compound, space group, functional, remark, result, observed
Tl2BiAuBr6, "P1, triclinic", r2SCAN+rVV10 shifted to the HSE06 gap, -, static refractive index n(0) 2.25; ε∞ 5.05; refractive index at 589 nm 2.37; birefringence Δn at long wavelengths 0.120; birefringence Δn at 589 nm 0.131; νd 13, -
Ra2LuPaO6, "Fm-3m, cubic", r2SCAN shifted to the HSE06 gap, -, static refractive index n(0) 1.95; ε∞ 3.81; refractive index at 589 nm 1.98; νd 49; direct absorption onset at α = 1 μm⁻¹ 6.07 eV; computed blueshift of the absorption onset from the bandgap 0.70 eV, -
V2F7, "C2/c, monoclinic", r2SCAN+U shifted to the HSE06 gap, -, static refractive index n(0) 1.59; ε∞ 2.51; refractive index at 589 nm 1.62; birefringence Δn at long wavelengths 0.136; birefringence Δn at 589 nm 0.149; νd 16, -
K2NaTiF6, Immm, r2SCAN+U shifted to the HSE06 gap, -, static refractive index n(0) 1.44; ε∞ 2.07; refractive index at 589 nm 1.45; birefringence Δn at long wavelengths 0.007; birefringence Δn at 589 nm 0.007; νd 79, "K2NaTiF6 (Fm-3m): refractive index = 1.408 (powder, at 589 nm, optical microscopy)"
Ga2PaBr6, "R-3, rhombohedral", r2SCAN+rVV10 shifted to the HSE06 gap, -, static refractive index n(0) 1.94; ε∞ 3.75; refractive index at 589 nm 1.99; birefringence Δn at long wavelengths 0.004; birefringence Δn at 589 nm 0.005; νd 27, -
PrSi2P6, "Cmc2_1, orthorhombic", r2SCAN shifted to the HSE06 gap, -, static refractive index n(0) 3.30; ε∞ 10.9; refractive index at 589 nm 3.92; birefringence Δn at long wavelengths 0.155; birefringence Δn at 589 nm 0.283; direct absorption onset at α = 1 μm⁻¹ 1.78 eV, -
C14H24Cu2O22, "P-1, triclinic", r2SCAN+rVV10 shifted to the HSE06 gap, -, static refractive index n(0) 1.62; ε∞ 2.62; refractive index at 589 nm 1.63; birefringence Δn at long wavelengths 0.136; birefringence Δn at 589 nm 0.146; νd 58, -
K2Tl4O7, "P-31m, trigonal", r2SCAN shifted to the HSE06 gap, -, static refractive index n(0) 2.29; ε∞ 5.23; refractive index at 589 nm 2.45; birefringence Δn at long wavelengths 0.113; birefringence Δn at 589 nm 0.239; direct absorption onset at α = 1 μm⁻¹ 1.38 eV, -
Na2Rh2TiO6, "C2/m, monoclinic", r2SCAN shifted to the HSE06 gap, -, static refractive index n(0) 2.22; ε∞ 4.94; refractive index at 589 nm 2.33; birefringence Δn at long wavelengths 0.392; birefringence Δn at 589 nm 0.480; νd 14, -
CoMnCrO4, "P4_122, tetragonal", r2SCAN+U shifted to the HSE06 gap, -, static refractive index n(0) 2.24; ε∞ 5.01; refractive index at 589 nm 2.34; birefringence Δn at long wavelengths 0.002; birefringence Δn at 589 nm 0.003; νd 15, -
Ba2NdSbO6, "Fm-3m, cubic", r2SCAN shifted to the HSE06 gap, 4f levels left out, static refractive index n(0) 1.94; ε∞ 3.77; refractive index at 589 nm 1.97; νd 42; direct absorption onset at α = 1 μm⁻¹ 6.30 eV; computed blueshift of the absorption onset from the bandgap 0.60 eV, -
potassium stannate trihydrate, "R-3, rhombohedral", r2SCAN shifted to the HSE06 gap, -, static refractive index n(0) 1.60; ε∞ 2.55; refractive index at 589 nm 1.61; birefringence Δn at long wavelengths 0.005; birefringence Δn at 589 nm 0.006; νd 61, -
rhenium sulfide selenide, "P-1, triclinic", r2SCAN+rVV10 shifted to the HSE06 gap, -, static refractive index n(0) 3.44; ε∞ 11.9; refractive index at 589 nm 4.14; birefringence Δn at long wavelengths 0.853; birefringence Δn at 589 nm 1.569; direct absorption onset at α = 1 μm⁻¹ 1.66 eV, -
Pb7Bi4Se13, C2/m, r2SCAN shifted to the HSE06 gap + SOC, -, static refractive index n(0) 4.56; ε∞ 20.8; refractive index at 589 nm 4.94; birefringence Δn at long wavelengths 0.778; birefringence Δn at 589 nm 0.316; direct absorption onset at α = 1 μm⁻¹ 0.62 eV, -
K2NaFeCl6, Fm-3m, r2SCAN+U+rVV10 shifted to the HSE06 gap, -, static refractive index n(0) 1.76; ε∞ 3.10; refractive index at 589 nm 1.83; νd 13; direct absorption onset at α = 1 μm⁻¹ 3.27 eV; computed blueshift of the absorption onset from the bandgap 0.22 eV, -
PaSbS4, "C2/m, monoclinic", r2SCAN+rVV10 shifted to the HSE06 gap, -, static refractive index n(0) 2.86; ε∞ 8.19; refractive index at 589 nm 3.22; birefringence Δn at long wavelengths 0.647; birefringence Δn at 589 nm 0.900; direct absorption onset at α = 1 μm⁻¹ 2.32 eV, -